* Sn₅Te₆ [C2/m], H at an interstitial site (Hᵢ): r²SCAN binding energy of an extra hydrogen atom to the host lattice -0.49 eV, volume change on inserting one H atom 16.3 Å^3, change in total magnetization of the cell upon insertion of one H atom 0.00 Bohr magnetons
* Zr₃N₂ [R-3c]: r²SCAN magnetic moment per atom 0.0 Bohr magnetons per atom
* Ni2CuAl [P4/mmm], (221) surface, slab: large: RPBE ΔE_C (RPBE) 1.99 eV, ΔE_O (RPBE) -0.17 eV, RPBE adsorption energy of C relative to that of O 2.17 eV
* TiCuSi [Pnma]: r²SCAN volume 14 Å^3/atom
* Hf₂WO₆F₂ [Cmm2]: derived from the study of a defect (r2SCAN, against HSE06's band edges), and from the study of self-trapping (r2SCAN, with the carrier's self-interaction removed) reaction energy for replacement of a hole by a proton -1.42 eV
* potassium nitrate [P4₃32]: r2SCAN+rVV10 volume 36 Å^3/atom [measured: KNO3 (R3m): volume 15.92 Å³/atom (diffraction)]
* Y₂Si₃ [Amm2]: r2SCAN+rVV10 E_form -0.7 eV per atom
* KW₁₉N₃₀ [Amm2]: r²SCAN magnetic moment per atom 0.0 Bohr magnetons per atom